DFT results

Within LDA, orthorhombic Cu<sub>3</sub>BrI<sub>2</sub> in Imm2, no. 44 (remark: doubtful: it includes the strain energy of another functional's geometry) is found to have an E<sub>f</sub> of -0.39 eV atom⁻¹.
r-BN in R3m (+3% shear strain between [1-100] and [11-20]) was studied in rVV10 (remark: doubtful), where its hole effective mass (harmonic mean over directions) equals 0.942 m_e.
Within PBEsol, Ba3LaZn4 in P4/mmm is found to have an atomic volume of 29.9 Å³/atom.
cubic WPb<sub>3</sub>O<sub>6</sub> in Fm-3m, no. 225 (at 6 GPa) was studied in LDA, where its atomic volume equals 14.6 Å³/atom.
Within LDA, tetragonal InCs<sub>2</sub>Cl<sub>5</sub> in P4/mmm, no. 123 (-0.5% uniaxial strain along [100]) (remark: doubtful) is found to have a hole effective mass (harmonic mean over directions) of 1.781 m_e.
Within PBEsol+SOC, CrMnSe4 in C2/m is found to have a net magnetic moment μ of 0.87 μ_B/atom.
cubic Rh<sub>7</sub>W in Fm-3m, no. 225 was studied in PBEsol+SOC, where its calculated band gap equals 0.00 eV.
Within HSE06, triclinic ordered AgBS<sub>1.5</sub>Se<sub>0.5</sub> in P1, no. 1 (P1 order with 42% unlike pairs) is found to have a calculated band gap of 2.77 eV.
orthorhombic B<sub>3</sub>P<sub>2</sub>As in Pmm2, no. 25 (at 4 GPa) was studied in PBEsol, where its maximum distance from B to its first-shell neighbors equals 2.042 Å and its dilatation ΔV/V equals -2.362 %.
tetragonal ordered Zr<sub>4</sub>CuAs<sub>0.5</sub>P<sub>0.5</sub> in P4/m, no. 83 (at 5 GPa) was studied in r2SCAN, where its density of states within about 0.4 eV of the Fermi energy equals 0.793 states/eV per atom.
orthorhombic NbY<sub>3</sub>O<sub>7</sub> in Pnma, no. 62 was studied in r2SCAN, where its static dielectric constant equals 24.8.
CrVO4-type PVO<sub>4</sub> in Cmcm, no. 63 (spins parallel) was studied in PBEsol+U, where its atomic volume equals 10.9 Å³/atom. When PVO4 (Cmcm) is measured, the volume is 10.65 Å³/atom (diffraction).